First-principles data

PBEsol run on ScBN2 (P4/mmm) finished: ρ_calc = 3.816 g/cm³, average nearest-neighbour interatomic distance = 2.088 Å, cell parameter a = 2.953 Å, c lattice constant = 4.182 Å, mean bond length between the B site and its 6 nearest neighbours = 2.089 Å
r2SCAN+D3(BJ) run on Sn5MgO6 (P4mm), under 8 GPa finished: volume = 14.7 Å3/atom
PBEsol run on VGeSi (P4mm) finished: volume = 13.4 Å3/atom
MACE-MPA-0 (machine-learned potential) run on TaWCo6 (P-6m2) finished: softest optical mode frequency at q = 0 (negative if unstable) = 94.15 cm⁻¹
AM05 run on zincblende ZnO finished: E − EWZ = 6.93 meV atom⁻¹
PBEsol run on Hf2GeO6 (P-3m1) finished: calculated minimum direct energy gap = 2.272 eV
SevenNet-l3i5 (machine-learned potential) run on Mg3ScGaO6 (R3m) finished: isotropic shear modulus μ (Hill approximation) = 57.16 GPa, modulus of elasticity (Hill average) = 150.4 GPa, elastic tensor component C11 = 218.2 GPa, elastic tensor component C12 = 114.0 GPa, elastic tensor component C13 = 86.33 GPa, elastic tensor component C33 = 218.5 GPa
PBEsol run on ordered Sn0.25Ge0.25Si0.5O2 (Cmm2) finished: volume = 9.2 Å3/atom
PBE run on rutile HfO2 finished: calculated minimum direct energy gap = 4.106 eV; vs measured: HfO2 (phase not stated): smallest direct gap 5.9 eV
PBEsol run on ordered Hf0.5Zr0.25Ti0.25O2 (P-42m), under uniaxial strain of -3% in the [110] direction finished: E_strained − E_unstrained = 2.990 meV atom⁻¹, tension-positive uniaxial stress = -3.070 GPa
PBEsol run on Cs2HgInBr6 (Fm-3m), under 1.5 GPa finished: density of states within about 0.2 eV of the Fermi energy = 0.101 states/eV per atom
PBEsol run on Li2PtF6 (P42/mnm), +1% biaxial strain in the (001) plane finished: ε(0) = 6.1
MACE-MPA-0 (machine-learned potential) run on In5NP4 (R3m) finished: volume = 24.4 Å3/atom
LDA run on NbS2 (P-3m1), ε_biax = +3% in the (0001) plane, all other strains zero finished: density of states within about 0.2 eV of the Fermi energy = 0.664 states/eV per atom, average band velocity magnitude at EF = 4.170 10⁵ m/s
PBEsol0 run on Sr2CaTi2O7 (I4mm) finished: calculated Eg = 3.99 eV
PBEsol run on BaCdFeH6 (F-43m) finished: ρ_calc = 5.420 g/cm³, average nearest-neighbour interatomic distance = 1.808 Å, cell parameter a = 7.255 Å, mean bond length between the Cd site and its 12 nearest neighbours = 2.575 Å
MACE-MPA-0 (machine-learned potential) run on ordered Sn0.4Si0.6C (Cm), under uniaxial strain of -1.2% in the [010] direction finished: volume = 12.5 Å3/atom
PET-OMat-S (machine-learned potential) run on CoCuAl5 (Cm), -0.5% biaxial strain in the (010) plane finished: E_strained − E_unstrained = 0.339 meV atom⁻¹, average in-plane stress (tensile positive) = -0.735 GPa
GW (G₀W₀@PBE) run on MgO (Fm-3m), at 5 GPa finished: calculated minimum direct energy gap = 7.540 eV; vs measured: MgO (rock salt, Fm-3m) at ambient pressure: band gap 7.83 eV
SevenNet-l3i5+D3(BJ) (machine-learned potential) run on Li2TaNbO6 (R3), +2% biaxial strain in the (0001) plane, other dimensions held finished: E_strained − E_unstrained = 6.725 meV atom⁻¹, average in-plane stress (tensile positive) = 4.832 GPa
revPBE run on Be4CuAl (F-43m), -4.5% biaxial strain in the (110) plane finished: density of states within about 0.2 eV of the Fermi energy = 0.149 states/eV per atom
PBEsol run on CuGaOS (P3m1) finished: formation energy from the elements = -0.75 eV/atom
PBE run on GaY2BN4 (Cm) finished: ρ_calc = 3.977 g/cm³, average nearest-neighbour interatomic distance = 1.753 Å, cell parameter a = 12.35 Å, lattice constant b = 3.665 Å, c lattice constant = 6.859 Å, conventional-cell β = 122.2 degrees
rev-vdW-DF2 run on MoVSeTe3 (P3m1) finished: formation energy from the elements = -0.36 eV/atom